Ga2Cu3Pt2 (R3m) / DFT-PBEsol / computed band gap: 0.00 eV
Rb2TeSeS4 (P1), -2.4% uniaxial strain along [001] / HSE03+SOC / computed band gap: 1.83 eV
Sr4Li4As3P (Pm), at a pressure of 1 GPa / DFT-HSE06 / computed band gap: 1.73 eV
Ca2H3Br (P-3m1), +1.6% uniaxial strain along [0001] / HLE17 / computed band gap: 2.67 eV
Ni2Ir4W5Mo (Cm), under biaxial strain of +1.2% in the (001) plane / DFT-HSE06 / computed band gap: 0.00 eV
AsSe (P63/mmc), at 4.5 GPa / MN12-SX / computed band gap: 0.00 eV [measured: AsSe (amorphous) at ambient pressure: optical gap = 1.55 eV (298 K, glass; edge at 15% transmission, 0.178 cm thick (absorption about 8 cm-1), optical transmission)]
HgI (mercury(I) iodide) (Pm-3m), at a pressure of 0.5 GPa / DFT-PBEsol / computed band gap: 0.00 eV [measured: HgI (I4/mmm): band gap = 2.37 eV (at 300 K, by optical absorption, on a single crystal)]
TiW2S2Se4 (P3m1), -3.6% [11-20] uniaxial strain / DFT-PBEsol / computed band gap: 0.00 eV
Al3PtFe2 (P4/mmm), -1% [100] uniaxial strain / DFT-r2SCAN / computed band gap: 0.00 eV
Ca6In2O (Fm-3m), -1% biaxial strain in the (110) plane / DFT (LDA) / computed band gap: 0.00 eV
NiAs-type MgTe (P63/mmc) / SCAN0 / computed band gap: 2.46 eV [measured: MgTe (phase not stated): band gap = 3.5 eV (approximate value)]
Al2MoTi3 (P-3m1), -0.75% [0001] uniaxial strain / DFT-PBEsol / computed band gap: 0.00 eV
Ge6S2SeTe3 (C2/m) / DFT-PBEsol (remark: doubtful: the gap is so narrow that the bands may be crossed or inverted) / computed band gap: 0.04 eV
Ni4Co (I4/mmm), at the lattice parameters of RhNi4 / PBEsol+DMFT / computed band gap: 0.00 eV
Hg3BeS4 (P-43m), +2.4% equibiaxial strain in (001), other strain components zero / DFT-r2SCAN / computed band gap: 0.60 eV
Zr2ZnMgP4O16 (C2/m) / DFT-HSE06 / computed band gap: 5.39 eV
Ag3Pd2Sn (C2), at 10 GPa / DFT-PBEsol / computed band gap: 0.00 eV
ZrHf4S5Se5 (P3m1) / r2SCAN+D3(BJ) / computed band gap: 0.58 eV
NiGe2F6 (C2/m) / rev-vdW-DF2 / computed band gap: 1.59 eV
C2H5NO2 (P31), at a pressure of 4 GPa / revM06 / computed band gap: 8.95 eV [measured: C2H5NO2 (P31) at ambient pressure: optical gap = 4.86 eV (UV-vis transmission)]
VIrRhCo (Pmmm) / DFT-HSE06 / computed band gap: 0.00 eV
HfFeNaTe4 (Cm) / DFT-r2SCAN / computed band gap: 0.00 eV
TiRuAl5 (P4/mmm), -1% biaxial strain in the (001) plane / DFT-HSE06 / computed band gap: 0.00 eV
NiPd3Mn2 (C2/m) / optPBE-vdW / computed band gap: 0.00 eV
TlBaO3 (Pm-3m) / r2SCAN-L / computed band gap: 0.00 eV
kesterite-type ZnCu2GeTe4, at a pressure of 3 GPa / DFT (LDA) / computed band gap: 0.00 eV
cotunnite hafnium dioxide, +2% [010] uniaxial strain / GW (G0W0 from HSE06) / computed band gap: 5.45 eV [measured: unstrained HfO2 (monoclinic, P21/c): band gap = 5.8 eV]
NpSO5, two-dimensional (2D) nanosheet / HISS / computed band gap: 4.24 eV
BiSeI (bismuth selenide iodide) (P21/m) / DD-RSH-CAM / computed band gap: 2.04 eV [measured: BiSeI (Pnma): optical gap = 1.32 eV (light polarised E perpendicular to c)]
KHBr2 (I4/mcm) / GW (G0W0 from r2SCAN) / computed band gap: 6.95 eV
Cu6PtGe (P-6m2) / SCAN / computed band gap: 0.00 eV
hexaiodobenzene (periodobenzene), under biaxial strain of -1.5% in the (001) plane / TPSSh / computed band gap: 1.87 eV